Compound	Space group	System	Functional	Remark	Result	experiment
triclinic CuC3NH4I	P-1	two-dimensional structure, 1 layer	r2SCAN+D4+SOC	-	ionization energy 4.38 eV	-
MgAg3ZnGa	P21/m	(100) surface, 14.8 Å film	PBEsol	doubtful	density of electronic states g(E) within roughly 0.2 eV on either side of the Fermi level 0.364 states/eV per atom	-
melilite-type K2CoV2O7	-	neutral point defect Cu(i), 24-atom cell	HSE06	-	calculated energy separation between the highest filled and lowest empty states 1.949 eV; total magnetic moment per cell 7 μB; maximum local spin moment 2.599 μB	-
cubic Cu4InSb	F-43m	point defect Cd(Sb), 1 in 4	r2SCAN+SOC	doubtful	ΔE_sub -0.89 eV	-
monoclinic ReOF2	C2/m	-	HSE06	doubtful: the k-mesh, or the interpolation on it, may be too coarse	density of electronic states g(E) within roughly 0.2 eV on either side of the Fermi level 0.126 states/eV per atom	-
rhombohedral Sr2AuN	R-3m	-	rev-vdW-DF2	-	me* 0.14 m_e	-
BaAg2BiP	P4/nmm	Au substituting for Ag (4-fold site), 1 in 16	LDA	-	density of electronic states g(E) within roughly 0.4 eV on either side of the Fermi level 0.263 states/eV per atom	-
tetragonal ordered Zr0.5Ti0.5N	P4mm	point defect P(N) (site 3 of 6), 1 in 24	PBEsol	-	density of electronic states g(E) within roughly 0.4 eV on either side of the Fermi level 0.406 states/eV per atom	-
monoclinic niobium diarsenide (NbAs2)	C2/m	point defect Zr(Nb), 1 in 16	r2SCAN	-	calculated energy separation between the highest filled and lowest empty states 0.000 eV	-
delafossite copper indium oxide	-	-	r2SCAN	-	mean atomic volume 13.7 Å3/atom	volume 13.60 Å³/atom (diffraction)
rhombohedral CsAcS2(11-20) surface	R-3m	8.9 Å film	HLE17	-	ionization energy 5.01 eV	-
BaMg2Ge2	-	film, in (100) orientation,, about 9 Å thick	HSE06	doubtful: this k-mesh is coarse for a metal	work function Φ 3.07 eV	-
tetragonal Co5Pd3	I4/mmm	point defect Ni(Co) (next to 8 Co and 4 Pd), 20% Ni	PBEsol	-	density of electronic states g(E) within roughly 0.4 eV on either side of the Fermi level 1.189 states/eV per atom; DOS spin polarization near EF -72.69 %; total magnetic moment per cell 9.018 μB; maximum local spin moment 1.848 μB	-
Mg3BN3	P4/mmm	Hg substituting for B, 1 in 8	OFR2	doubtful: it includes the strain energy of another functional's geometry	ΔE_sub 4.47 eV	-
orthorhombic YbNiGa(001) surface	Pnma	14.7 Å film	PBEsol	-	surface formation energy 1.49 J m⁻²	-
Au2Cu8Ge	C2/m	-	MACE-MPA-0 (machine-learned potential)	without LO-TO splitting	ω_max(Γ) 216 cm^-1	-